{"compound": "Sc₄HfTiCo₆", "space_group": "No. 139", "method": "DFT (PBEsol)", "formation energy from the elements [eV per atom]": -0.4}
{"compound": "Ca₂Au₃Si", "space_group": "No. 166", "method": "DFT (r2SCAN)", "formation energy from the elements [eV per atom]": -0.6}
{"compound": "NiMn", "space_group": "No. 166", "method": "DFT (PBEsol)", "remark": "without LO-TO splitting", "top zone-centre optical mode [cm⁻¹]": 315}
{"compound": "LaGe₅", "space_group": "No. 71", "system": "biaxially strained by +1.5% in the (100) plane", "method": "DFT (PBEsol)", "remark": "without LO-TO splitting", "top zone-centre optical mode [cm⁻¹]": 207}
{"compound": "cubic spinel Ge₃N₄", "system": "ε_[111] = +1.5%, uniaxial", "method": "MN15", "theoretical direct band gap [eV]": 5.148}
{"compound": "LiTaO2", "space_group": "P63/mmc", "method": "DFT (r2SCAN)", "cell volume per atom [Å3/atom]": 9}
{"compound": "Mg₃Er", "space_group": "No. 225", "method": "DFT (r2SCAN)", "lowest Γ-point phonon frequency excluding acoustic modes (imaginary reported as negative) [cm⁻¹]": 163.0}
{"compound": "wurtzite ZnTe", "method": "DFT (r2SCAN)", "lattice thermal conductivity at 300 K, averaged over x, y and z [W/(m K)]": 17.32, "lattice thermal conductivity κ_⊥ (normal to c) at 300 K [W/(m K)]": 17.18, "directionally averaged lattice thermal conductivity at 300 K without isotope scattering [W/(m K)]": 17.96, "observed": "ZnTe (F-43m): thermal conductivity 18 W/(m K) (300 K)"}